Calculated properties

Formula	Symmetry	Case	Functional	Remark	Result	measured
AlGa2P3(11-20) slab	No. 156	3.9 Å film	PET-OMAD-S (machine-learned potential)	-	surface energy 0.8 J/m²	-
In3P2As	No. 119	-	LAK	-	electron effective mass 0.07 electron masses	-
TiCoSi	Pnma	-	GGA-PBEsol	-	density of states within about 0.4 eV of the Fermi level 0.767 states/eV per atom	-
AlMg4Sb(11-20) slab	No. 166	4.7 Å film	SevenNet-0 (machine-learned potential)	-	surface energy 0.5 J/m²	-
SnO2(0001) slab	No. 152	6.3 Å film	r²SCAN	-	electron affinity 6.3 eV	SnO2 (P42/mnm): electron affinity 5 eV
SnSi4C5	No. 160	neutral Sn-site vacancy, 40-atom cell	GGA-PBEsol	doubtful: the moment doesn't fit the electron count, so bands are partly filled on this k-mesh	net spin moment of the cell 1.125 μB; largest spin moment on one atom 0.219 μB	-
SiC(10-10) slab	No. 194	4.9 Å film	GGA-PBE	doubtful: it includes the strain energy of another functional's geometry	surface energy 2.6 J/m²	SiC (hexagonal, P63mc): mean surface energy 3 J/m²
omega-Ti	-	Hf substitutional (11-fold site), 5.56% Hf	GGA-PBEsol	-	density of states within about 0.4 eV of the Fermi level 1.137 states/eV per atom	-
InAlN2	No. 123	-	GGA-PBEsol	-	energy of mixing from AlN and InN in the Fm-3m structure 275.8 meV/atom	-
HfSiO4	I41/amd	-	LDA	-	volume 11 Å³ per atom	volume 10.73 Å³/atom (diffraction)
Pb2SSe(11-20) slab	No. 166	10.6 Å film	revPBE	-	electron affinity 4.1 eV	-
TiSSe	R3m	sheet, 1 layer	PW91	-	ionization energy 6.2 eV	-
Al2Ga3AsSb4	No. 8	-	PET-OMAD-S (machine-learned potential)	-	bulk modulus 52 GPa	-
CdMg5	No. 12	neutral Cd-site vacancy, 36-atom cell	GGA-PBE	-	mean outward shift of the defect site's first shell of neighbours -0.022 Å; largest shift of a host atom 0.052 Å	-
Fe2PtCo	Pmmm	(110) surface, 8.5 Å film	rSCAN	-	magnetic moment 2.1 μB per atom	-
AlGaInP3(010) slab	No. 44	8.0 Å film	optB88-vdW	-	electron affinity 4.1 eV	-
TeSe5	C2	(100) surface, 21.0 Å film	PBE0@PBE	-	theoretical band gap 1.5 eV	-
NaCsH2O2	No. 6	-	r2SCAN0	-	theoretical widest gap near the Fermi level 5.016 eV; theoretical gap between filled and empty levels 5.016 eV	-
CoMoTa2	No. 225	-	GGA-PBEsol	-	lowest optical phonon at the zone centre (negative if imaginary) 145.7 cm⁻¹	-
4H-ZnS	-	Al replacing Zn (site 2 of 2), 6.25% Al	GGA-PBE	-	lattice constant a 3.870 Å; lattice constant c 12.60 Å; mean distance from the doped site to its 4 nearest neighbours 2.314 Å; change in volume per atom 1.357 %	-
CdMnTe2	P-3m1	(11-20) surface, 8.5 Å film	HSEsol	-	largest spin moment on one atom 4.502 μB	-
W3MoS8	Pmm2	Br substituting for S (site 2 of 4), 1 in 16	HSE	doubtful: the moment doesn't fit the electron count, so bands are partly filled on this k-mesh	theoretical widest gap near the Fermi level 0.745 eV; theoretical gap between filled and empty levels 0.000 eV; net spin moment of the cell 0.500 μB; largest spin moment on one atom 0.108 μB	Mo0.25W0.75S2 (alloy, P63/mmc): optical gap 1.9 eV (1 layer, reflectance contrast at room temperature)
Cd3FeO4	Fmmm	-	PET-OMat-S (machine-learned potential)	not the ground state; doubtful: the cell and its end members may not have kept one structure	energy of mixing from FeO and CdO in the P42/mmc structure -3.550 meV/atom	-
MoCoSi	F-43m	(110) surface, 9.7 Å film	GGA-PBEsol	-	work function 4.8 eV	-
GaAlAs2	No. 119	Sn replacing Al, 1 in 8	GGA-PBE	-	theoretical widest gap near the Fermi level 0.482 eV; theoretical gap between filled and empty levels 0.000 eV	-
CoYSrO4	No. 107	-	GGA-PBEsol	-	lattice constant a 3.698 Å; lattice constant c 11.87 Å; density 6.129 g/cm³; mean distance to the nearest neighbour 2.020 Å; shortest distance between two atoms 1.867 Å	-
Bi2Ca(001) slab	No. 63	6.8 Å film	GGA-PBEsol	-	surface energy 0.7 J/m²	-
CoAgCaAs2	No. 119	Ni replacing Co, 1 in 6	GGA-PBE	-	substitution energy -0.5 eV	-
Al4ZnMgO8	No. 216	-	GGA-PBEsol	doubtful	hole mass (harmonic mean over directions) 1.070 m_e	-
CsRbPdBrCl5	Imm2	-	LDA	doubtful: it includes the strain energy of another functional's geometry	formation energy -1.5 eV per atom	-
GeSb2Se2Te2	No. 160	sheet, 1 layer	LDA	doubtful	ionization energy 6.1 eV	-
AlWTi(001) slab	No. 42	20.9 Å film	WC	-	work function 4.3 eV	-